With DFT (PBEsol), we obtain for LaAlSeS (Pm) a volume of 23 Å³/atom.
Calculations on ordered In0.75Al0.25As0.75Sb0.25 (Pmm2) with CHGNet 0.3.0 (machine-learned potential) yield a volume of 29 Å³/atom.
Calculations on Th3S3H3IBr2 (Cm) with HSE06+D3(BJ) yield a volume of 23 Å³/atom.
Calculations on AsSeI (P3m1) with r2SCAN+D3(BJ) yield a volume of 29 Å³/atom. Experiment gives AsSeI (P21/c) a volume of 30.09 Å³/atom (diffraction).